Simulation summary

Hf3S2Se2Te2, neutral tellurium vacancy in a sheet, 27-atom cell, from the pure elements by DFT-PBE (remark: doubtful: it includes the strain energy of another functional's geometry) → E_f 2.36 eV
hexagonal Y2O2S [P-3m1], (11-20) surface, 5.6 Å film by DFT (LDA) → ionization energy 4.45 eV
Ti3CN2(010) surface [No. 65], 6.4 Å film by DFT-r2SCAN → computed band gap 0.00 eV
VMnP(100) surface [No. 129], 8.7 Å film by DFT-PBE (remark: doubtful) → magnetic moment per atom 0.52 μB per atom
Ni3Sn(100) surface [No. 59], 4.3 Å film by DFT-r2SCAN → N(E) within ~0.2 eV of E_F 1.495 states/eV per atom
InAlNSb(11-20) surface [No. 156], 3.9 Å film by DFT (LDA) (remark: doubtful: it includes the strain energy of another functional's geometry) → specific surface energy 0.32 J m-2
TiS3 [No. 11], nitrogen-for-sulfur substitution (site 2 of 3), 1 in 24 by r2SCAN+D3(BJ)-ATM (remark: doubtful: it includes the strain energy of another functional's geometry) → substitutional energy 2.70 eV
Sb2SeTe2 [R3m], sheet, 2 layers by PBEsol+D3(BJ) → computed smallest valence-to-conduction band gap at the same k-point 0.373 eV; vs experiment: bulk Sb2SeTe2 (R-3m): band gap = 0.34 eV (296 K, optical transmission)
MgCd2Hg3S6 [No. 8], neutral mercury vacancy (site 1 of 2), 36-atom cell by AM05 → highest spin moment of any atom 0.000 μB
NaTi2O4 [Fd-3m] by DFT-PBE → ΔH_f -2.74 eV/atom
Ag3NO4 [P-43n] by SevenNet-0 (machine-learned potential) → cell volume per atom 13.2 Å³/atom
Pd4Se4Te3S [No. 1] by DFT-PBEsol → crystallographic density D_x 7.718 g/cm^3, mean nearest-neighbour distance 2.535 Å, unit-cell parameter a 6.268 Å, lattice parameter b 6.280 Å, c 6.321 Å, mean bond length at the S site for 3-fold coordination 2.491 Å
alpha-cristobalite SiO2 [P41212], (001) surface, 8.9 Å film by DFT-r2SCAN (remark: doubtful: it includes the strain energy of another functional's geometry) → specific surface energy 2.15 J m-2; vs experiment: SiO2 (amorphous): mean surface energy = 0.259 J/m² (296 K, surface in air, HF solution calorimetry)
GaAlNP [No. 26] by DFT-PBEsol → hole effective mass m_h* harmonically averaged over directions 0.397 m_0, Hill shear modulus 66.82 GPa, Young's modulus E in the Hill approximation 170.3 GPa, isotropic Poisson ratio (VRH) 0.274, Vickers hardness predicted by an empirical model 10.09 GPa, polycrystalline longitudinal sound velocity 7.398 km/s
3R-MoS2 [No. 160], 2D slab, 5 layers by HSE06@PBE → computed band gap 1.30 eV
PdAl2 [No. 225], neutral interstitial nitrogen atom, 48-atom cell, Al-rich by SevenNet-0 (machine-learned potential) → E_f 1.00 eV